Simulation summary

| Compound | Symmetry | Case | Functional | Remark | Top optical phonon [cm⁻¹] | lab value |
|---|---|---|---|---|---|---|
| tetragonal In$_2$NSb | #115 | - | MACE-MPA-0 (machine-learned potential) | doubtful: it relaxed to a cell whose proportions differ from the given one's by over 8%; without LO-TO splitting | 378 | - |
| Sc2InAlN4 | R-3m | +2% uniaxial strain along [0001] | DFT (PBEsol) | without LO-TO splitting | 664 | - |
| rhombohedral GaGeInO$_4$ | #160 | - | DFT (PBEsol) | without LO-TO splitting | 659 | - |
| tetragonal Mn$_2$FeNi | #123 | - | MACE-MPA-0 (machine-learned potential) | without LO-TO splitting | 230 | - |
| rhombohedral ordered CdSn$_{0.5}$Ge$_{0.5}$O$_3$ | #146 | - | SevenNet-l3i5 (machine-learned potential) | without LO-TO splitting | 610 | - |
| hexagonal NbAl$_5$ | #182 | [0001] axis strained uniaxially by +0.8% | DFT (PBE) | without LO-TO splitting | 350 | - |
| Mg4SnSiO8 | F-43m | - | optB88-vdW | without LO-TO splitting | 755 | - |
| GaAlP2 | R3m | - | DFT (PBEsol) | without LO-TO splitting | 437 | - |
| trigonal Ga$_2$InN$_3$ | #164 | - | DFT (PBE) | without LO-TO splitting | 574 | - |
| tetragonal ordered Sn$_{0.5}$Si$_{0.5}$C | #115 | - | DFT (PBE) | without LO-TO splitting | 690 | - |
| tetragonal TiTaRu$_2$ | #123 | under an applied pressure of 4 GPa | MACE-MPA-0 (machine-learned potential) | without LO-TO splitting | 281 | - |
| monoclinic Ga$_7$BP$_8$ | #6 | - | DFT (PBEsol) | without LO-TO splitting | 634 | - |
| tetragonal Au$_2$HgSiTe$_4$ | #121 | - | PET-OMAD-S (machine-learned potential) | without LO-TO splitting | 322 | - |
| orthorhombic ordered Si$_{0.5}$Ge$_{0.5}$ | #40 | - | MACE-MPA-0 (machine-learned potential) | without LO-TO splitting | 396 | Si0.5Ge0.5 (diamond-type random alloy, Fd-3m): highest zone-centre phonon 490 cm⁻¹ (film, 300 K, Raman scattering) |
| rhombohedral PbSnSeTe | #160 | biaxial ε$_∥$ = -2.4%, (0001) plane | PET-OMat-S (machine-learned potential) | without LO-TO splitting | 139 | - |
| monoclinic HfPtS$_4$ | #10 | [001] axis strained uniaxially by -1.5% | MACE-MPA-0+D3(BJ) (machine-learned potential) | without LO-TO splitting | 343 | - |
| tetragonal CoNiSn$_4$ | #129 | - | MACE-MPA-0 (machine-learned potential) | without LO-TO splitting | 195 | - |
| tetragonal Cr$_2$HfCN$_2$ | #139 | - | MACE-MPA-0 (machine-learned potential) | not the ground state; without LO-TO splitting | 522 | - |
| orthorhombic Re$_3$Ir$_5$ | #25 | - | MACE-MPA-0 (machine-learned potential) | without LO-TO splitting | 180 | - |
| 2H-InAs | - | - | DFT (r2SCAN) | without LO-TO splitting | 213 | InAs (P63mc): highest zone-centre phonon 217.2 cm⁻¹ (nanostructure, 78 K, Raman scattering) |
| trigonal ordered Ti$_{0.5}$Zr$_{0.5}$SSe | #156 | - | PBE+D3(BJ) | without LO-TO splitting | 338 | - |
| MgCd3Mn4O8 | P3m1 | - | CHGNet 0.3.0 (machine-learned potential) | not the ground state; without LO-TO splitting | 407 | - |
| hexagonal-diamond Ge | #194 | under an applied pressure of 3 GPa | AM05 | without LO-TO splitting | 303 | Ge (4-layer polytype, P63/mmc) at ambient pressure: highest zone-centre phonon 299 cm⁻¹ (powder, Raman) |
| tetragonal Cs$_2$ZrF$_4$I$_2$ | #123 | - | PET-MAD-S 1.6 (machine-learned potential) | without LO-TO splitting | 552 | - |
| 2H-WSe$_2$ | #194 | biaxial ε$_∥$ = +1.5%, (0001) plane | PBE+D3(BJ) | without LO-TO splitting | 301 | unstrained WSe2 (P63/mmc): highest zone-centre phonon 310 cm⁻¹ (resonant Raman scattering) |
| 3R-MoS$_2$ | #160 | biaxial ε$_∥$ = +1.5%, (0001) plane | r2SCAN+rVV10 | without LO-TO splitting | 461 | unstrained MoS2 (P63/mmc): highest zone-centre phonon 470 cm⁻¹ (300 K, infrared reflectivity) |
| tetragonal ordered Cs$_{0.6}$Na$_{0.4}$Cl | #123 | - | PET-MAD-S 1.6 (machine-learned potential) | without LO-TO splitting | 193 | - |
| tetragonal AuSbS$_2$ | #99 | [110] axis strained uniaxially by +2.4% | revPBE+D3(BJ) | without LO-TO splitting | 323 | - |
| rhombohedral PbZnSe$_2$ | #166 | biaxial ε$_∥$ = -1.2%, (0001) plane | SevenNet-l3i5 (machine-learned potential) | without LO-TO splitting | 149 | - |
| trigonal In$_2$Ga$_3$AuSb$_6$ | #156 | - | PET-MAD-S 1.6 (machine-learned potential) | without LO-TO splitting | 215 | - |
| tetragonal ThSbS | #129 | at the lattice parameters of ThSbSe | SevenNet-0 (machine-learned potential) | without LO-TO splitting | 253 | - |
| rocksalt InTe | - | biaxial ε$_∥$ = -1%, (001) plane | DFT (PBE) | without LO-TO splitting | 88 | - |